First-principles data

Nd$_{2}$Mn$_{2}$AlGeSi$_{2}$ (space group #38)
functional: r²SCAN
D$_{calc}$: 5.89 g/cc
DOS(E$_{F}$): 0.402 per eV per atom

Mg$_{2}$Ga$_{2}$O$_{5}$ (space group #12), no spin
functional: r²SCAN
volume per atom: 10.2 A^3/atom

MgSiO3 (space group R32)
functional: r²SCAN
calculated minimum direct band gap: 6.36 eV
experiment: MgSiO3 (enstatite, Pbca): band gap 8.8 eV (300 K, normal-incidence specular reflectance)

Y$_{2}$PtAs$_{2}$ (space group #186)
functional: r²SCAN
rigidity modulus: 45 GPa
Young's modulus: 117 GPa

AlTiS$_{3}$ (space group #70)
functional: r2SCAN+rVV10
calculated band gap: 0.00 eV

Sc$_{4}$NbS$_{8}$ (space group #166)
functional: r²SCAN
D$_{calc}$: 3.28 g/cc
formation energy with respect to competing phases: 135 meV/atom
atomization energy per atom: 5.39 eV/atom
DOS(E$_{F}$): 0.18 per eV per atom

DyVO4 (space group I41/amd)
functional: r²SCAN
volume per atom: 13.3 A^3/atom
experiment: volume 13.34 Å³/atom (diffraction)

Cu4O3 (space group I41/amd)
functional: r²SCAN
transport spin polarization for the optimal current direction: 0.00 %
max. AM spin splitting: 0.00 eV
avg. altermagnetic splitting ΔE$_{avg}$: 0.000 eV
E(lowest non-altermagnetic order) − E(lowest altermagnetic order): -8.8 meV per magnetic atom

Hf$_{12}$CrSn$_{5}$C$_{6}$ (space group #189)
functional: r²SCAN
volume per atom: 17.3 A^3/atom

ZnGa2Te4 (space group I-42m)
functional: r2SCAN+rVV10
volume per atom: 29.9 A^3/atom

Fe3Co3Pt2 (space group Amm2)
functional: r²SCAN
heat of formation: -0.19 eV/atom

FeAlRh$_{2}$O$_{6}$(01-12) surface (space group #146)
functional: r2SCAN+U
E$_{surf}$: 1.56 J/m²

ScMo$_{3}$Mn$_{2}$Ru$_{6}$Ga$_{4}$(0001) surface (space group #166)
functional: r²SCAN
E$_{surf}$: 2.31 J/m²

Cr$_{2}$Nb$_{13}$O$_{15}$ (space group #12)
functional: r²SCAN
rigidity modulus: 148 GPa
Young's modulus: 370 GPa

PbGe$_{2}$O$_{6}$(02-21) surface (space group #150)
functional: r²SCAN
remark: may be polar
E$_{surf}$: 1.31 J/m²

Hf$_{3}$O(10-10) surface (space group #167)
functional: PBEsol
WF: 3.25 eV

Ti$_{2}$Co$_{3}$RhIn$_{2}$ (space group #132)
functional: r²SCAN
net magnetic moment μ: 0.10 μB/atom

Ba2Si(BF4)2F6 (space group P-1)
functional: r²SCAN
D$_{calc}$: 4.06 g/cc
atomization energy per atom: 5.39 eV/atom

FeMoO3 (space group C2/m)
functional: r2SCAN+U
heat of formation: -1.80 eV/atom

C$_{13}$H$_{7}$N$_{3}$Se (space group #4)
functional: G0W0 from r2SCAN
calculated direct–fundamental quasiparticle gap difference (G₀W₀, electron–hole interaction neglected): 0.00 eV

BeBP$_{3}$ (space group #109)
functional: r²SCAN
net magnetic moment μ: 0.00 μB/atom

Zn$_{3}$O$_{2}$ (space group #115)
functional: r²SCAN
net magnetic moment μ: 0.00 μB/atom

Pm3Ag2 (space group P4/mmm)
functional: HSE06
remark: 4f levels left out
calculated band gap: 0.00 eV

CoNi4Be5 (space group R-3m)
functional: r²SCAN
net magnetic moment μ: 0.00 μB/atom

iron germanide (FeGe) (space group #119)
functional: r²SCAN
D$_{calc}$: 7.01 g/cc
formation energy with respect to competing phases: 390 meV/atom
atomization energy per atom: 3.93 eV/atom
DOS(E$_{F}$): 0.47 per eV per atom

YRhZn (space group #62)
functional: PBEsol+DMFT at 600 K with a fixed double counting
magnetic-ion PDOS normalized to the total DOS at the poorer DMFT gap edge (0 when the gap is absent or determined by a wide band): 0.00 %

lanthanum cobaltite (LaCoO$_{3}$) (space group #2)
functional: r2SCANh
heat of formation: -2.62 eV/atom
experiment: LaCoO3 (R-3c): formation enthalpy -1232 kJ/mol, or -2.554 eV/atom (powder, 298.15 K, acid solution calorimetry)

Ge$_{3}$S$_{5}$ (space group #63)
functional: r2SCAN+rVV10
D$_{calc}$: 3.12 g/cc
formation energy with respect to competing phases: 40 meV/atom
atomization energy per atom: 3.78 eV/atom

La$_{4}$Cu$_{4}$O$_{9}$ (space group #25)
functional: r2SCAN+U
D$_{calc}$: 5.45 g/cc
formation energy with respect to competing phases: 37 meV/atom

yttrium oxycyanamide (Y$_{2}$O$_{2}$(CN$_{2}$)) (space group #69)
functional: r²SCAN
D$_{calc}$: 4.41 g/cc
formation energy with respect to competing phases: 76 meV/atom
atomization energy per atom: 6.77 eV/atom

zinc thioaluminate (ZnAl$_{2}$S$_{4}$) (space group #36), (010)-oriented surface
functional: r²SCAN
E$_{surf}$: 0.15 J/m²

BaNi$_{2}$Pd$_{3}$ (space group #191), u: 3.0, double counting: fixed, kelvin: 600
functional: PBEsol+DMFT at 600 K with U = 3 eV and a fixed double counting, paramagnetic
gap in the paramagnetic DMFT spectral function: 0.0 eV
effective mass enhancement from dynamical mean-field theory: 1.40
DMFT electronic specific heat coefficient per formula unit: 27.8 mJ/(mol K²)
maximum single-axis long-lived local moment of the paramagnetic phase from DMFT: 0.40 Bohr magnetons
largest single-axis instantaneous local moment from dynamical mean-field theory: 1.05 Bohr magnetons